| formula | space group | system | theory | remark | result | measured |
|---|---|---|---|---|---|---|
| stannite copper cadmium germanium selenide | I-42m, No. 121 | Re(Cu) center, 1-in-8 replacement | DFT (LDA) | - | calculated E_gap (HOMO-LUMO) 0.000 eV | - |
| monoclinic CuAsF5 | C2/c, No. 15 | - | rVV10 | not the ground state | Voigt–Reuss–Hill shear modulus 14.69 GPa; Young's modulus (Voigt–Reuss–Hill average) 37.51 GPa; highest spin magnetic moment among all atomic sites 0.730 μ_B; Voigt-Reuss-Hill Poisson ratio ν_VRH 0.277 | - |
| hexagonal lead monoselenide (PbSe) | P6_3/mmc, No. 194 | (10-10)-oriented surface, 14.6 Å thick | DFT-HSE06 | - | calculated bandgap 0.67 eV | bulk PbSe (NaCl type, Fm-3m): band gap = 0.26 eV (at L) |
| monoclinic V9Ir | C2/m, No. 12 | (100)-oriented surface, 12.0 Å thick | PET-OMAD-S (machine-learned potential) | - | γ_surf 3.25 J m-2 | - |
| monoclinic V2Pd5 | C2/c, No. 15 | (001)-oriented surface, 7.0 Å thick | DFT-r2SCAN | doubtful: it includes the strain energy of another functional's geometry | γ_surf 1.89 J m-2 | - |
| cubic CrIrGa2 | Fm-3m, No. 225 | - | DFT-PBEsol | - | DOS within ~0.4 eV of E_F 0.635 states/eV per atom; spin polarization around the Fermi energy -28.10 %; highest spin magnetic moment among all atomic sites 2.795 μ_B | - |
| orthorhombic NbTi3O8 | Pmm2, No. 25 | Vac(Ti)[0] center (site 2 of 3), supercell of 24 atoms | DFT-r2SCAN | doubtful: a missing or small moment may come from starting with too little spin, or none | DOS within ~0.4 eV of E_F 0.657 states/eV per atom | - |
| monoclinic NaPb2O6I | P2_1/c, No. 14 | S(O) center (site 3 of 3), 1-in-24 replacement | DFT-PBEsol | - | calculated widest DOS gap near the Fermi level E_F 1.999 eV; calculated E_gap (HOMO-LUMO) 1.999 eV | - |
| tetragonal Ti4Nb4Rh | I4/mmm, No. 139 | Ta(Nb) center, 1-in-12 replacement | DFT-PBEsol | - | substitution energy 0.09 eV | - |
| orthorhombic Ca2AgSi3 | Fmmm, No. 69 | Pd(Ag) center, 1-in-4 replacement | DFT-HSE06 | - | substitution energy -1.64 eV | - |
| monoclinic Ta2CdBr6 | C2/m, No. 12 | - | r2SCAN+D3(BJ) | - | mean atomic volume 25.6 Å³/atom | - |
| cubic MgLaCuZn | F-43m, No. 216 | (110)-oriented surface, 9.7 Å thick | vdW-DF | - | work function 2.33 eV | - |
| hexagonal MnCoGe | P6_3/mmc, No. 194 | - | DFT-PBEsol | - | length of lattice vector a 4.021 Å; unit-cell edge length c 5.021 Å; volumetric mass density 8.812 g/cm^3; average nearest-neighbor distance ⟨d_NN⟩ 2.384 Å; min. internuclear distance 2.321 Å | a = 4.067, c = 5.284 Å (neutron diffraction) |
| V3GaO8 | Cm | - | DFT-PBEsol | - | formation energy per atom -2.29 eV/atom | - |
| hexagonal Ca5Bi3 | P6_3/mcm, No. 193 | As(Bi) center, 1-in-12 replacement | PET-MAD-S 1.6 (machine-learned potential) | - | substitution energy -0.50 eV | - |
| monoclinic Ga2Al2N3As | Cm, No. 8 | As(Ga)[0] center (site 3 of 4), supercell of 32 atoms | DFT-PBEsol | doubtful: it relaxed to a cell whose proportions differ from the given one's by over 8% | DOS within ~0.4 eV of E_F 0.074 states/eV per atom | - |
| monoclinic SrV2O5 | P2_1/m, No. 11 | - | PBEsol+SOC | - | highest spin magnetic moment among all atomic sites 0.901 μ_B; magnitude of the largest atomic orbital magnetic moment 0.019 μ_B | - |
| hexagonal HfCu2 | P6/mmm, No. 191 | (11-20)-oriented surface, 8.4 Å thick | DFT-PBEsol | - | γ_surf 2.24 J m-2 | - |
| cubic Rb2ZrBr6 | Fm-3m, No. 225 | - | HISS | - | calculated bandgap 4.45 eV | - |
| trigonal magnesium diiodide (MgI2) | P3m1, No. 156 | - | r2SCAN+D3(BJ)+SOC | - | effective mass of electrons 0.54 mₑ | - |
| delafossite silver aluminium oxide | R-3m, No. 166 | Pt(Ag) center, 1-in-7 replacement | DFT-PBEsol | - | substitution energy 0.79 eV | - |
| monoclinic Nb4AsP3 | Pm, No. 6 | Vac(P)[0] center (site 3 of 6), 32-atom supercell, elemental reference states | r2SCAN+D3(BJ) | - | defect formation energy 4.61 eV | - |
| orthorhombic Ag3In | Pmmn, No. 59 | (001)-oriented surface, 5.1 Å thick | DFT-r2SCAN | - | average nearest-neighbor distance ⟨d_NN⟩ 2.822 Å; extent of the slab's atomic coordinates along the surface normal 3.033 Å; min. internuclear distance 2.816 Å | - |
| CaY2In9 | P4/mmm | Ag substituting for In (site 1 of 4), 1 in 18 | DFT-r2SCAN | - | length of lattice vector a 4.620 Å; unit-cell edge length c 13.78 Å; ⟨d⟩ from the doped site to its 12 NNs 3.220 Å; change in cell volume per atom -1.365 % | - |
| tetragonal Ti3Te2 | I4/mmm, No. 139 | sheet, layer count 2 | DFT (LDA) | - | DOS within ~0.2 eV of E_F 0.858 states/eV per atom | - |
| rhombohedral Mg5In | R32, No. 155 | (10-10)-oriented surface, 7.9 Å thick | DFT-r2SCAN | - | γ_surf 0.74 J m-2 | - |
| Sc4ZrN4 | I4/m | (100) surface, 10.7 Å film | HISS | - | calculated bandgap 0.00 eV | - |
| tetragonal TaNb2MoCo12 | I4mm, No. 107 | Mo(Co)[0] center (site 3 of 4), supercell of 32 atoms | DFT-r2SCAN | - | average outward relaxation of the first-neighbor shell around the defect 0.054 Å; maximum host-atom displacement 0.106 Å | - |
| LaRuIrP2 | I-4m2 | - | MACE-MPA-0 (machine-learned potential) | - | mean atomic volume 18.0 Å³/atom | - |
| monoclinic La6CO5 | C2/m, No. 12 | H(i)[0] center, supercell of 36 atoms | HSE12s | - | DOS within ~0.4 eV of E_F 0.275 states/eV per atom | - |
| trigonal SrLaIr2Ga2 | P-3m1, No. 164 | (11-20)-oriented surface, 8.6 Å thick | DFT-HSE06 | - | DOS within ~0.2 eV of E_F 0.464 states/eV per atom | - |
| double perovskite Cs2NaSbCl6 | Fm-3m | neutral O interstitial, 30-atom cell, from the pure elements | MACE-MPA-0+D3(BJ) (machine-learned potential) | - | defect formation energy 0.52 eV | - |